DFT results

Formula	Symmetry	Theory	Result	experimental value
MnPtO3	R-3	r2SCAN+U	D_calc 8.64 g/cc; formation energy ΔEcp relative to the most competing phases 103 meV atom⁻¹	-
CsMn2F6	Imma	PBE+U	maximum atomic magnetic moment μ_max 4.15 μB; saturation magnetic polarisation Js 0.66 T; E(lowest non-FM order) − E(FM) 6 meV per magnetic atom	-
SeO3Cl2	Cm	r2SCAN+D4	theoretical bandgap 2.9 eV	-
AlSbO4	P-421m	HSE06	theoretical bandgap 3.7 eV	-
Th3C	P-3m1	r²SCAN	net magnetization 0.0 μB per atom	-
CaCrF6	R-3	r2SCAN+U	average volume per atom 14 Å^3/atom	volume = 14.54 Å³/atom (diffraction)
CsPd3Se3S	P3m1	r²SCAN	average volume per atom 29 Å^3/atom	-
LiNb3O6	Immm	r²SCAN	heat of formation -2.7 eV/atom	-
ZrCrGe	Pnma	r²SCAN	compression modulus 122 GPa	-
V2SCl2	R3m	HSE06	average volume per atom 21 Å^3/atom	-
Ba6GeN3	P63/m	r²SCAN	theoretical bandgap 0.0 eV	-
Sr4MnO5	C2	r2SCAN+U	average volume per atom 16 Å^3/atom	-